Computed values

DFT (PBEsol) run on CrPdP (P-62m), (10-10) surface, 16.4 Å film finished: mean distance to the nearest neighbour = 2.391 Å, distance between the film's outermost nuclei = 14.89 Å, shortest distance between two atoms = 2.318 Å
hybrid DFT (HSE06) run on CdHg3Se3Te (No. 160), Bi atom occupying a Hg lattice site, 1/12 substitution finished: calculated widest gap near the Fermi level = 0.665 eV, calculated gap between filled and empty levels = 0.000 eV
rev-vdW-DF2 run on demicheleite-(Cl) (BiSCl) (Pnma) finished: energy of formation = -0.80 eV/atom; vs observed: formation enthalpy = -207.5 kJ/mol (powder, 298 K, decomposition pressure measurements)
DFT (r2SCAN) run on CuPd6AuSn4 (P-3m1), Ag substituting for Au, 1 in 4 finished: substitution energy = -0.08 eV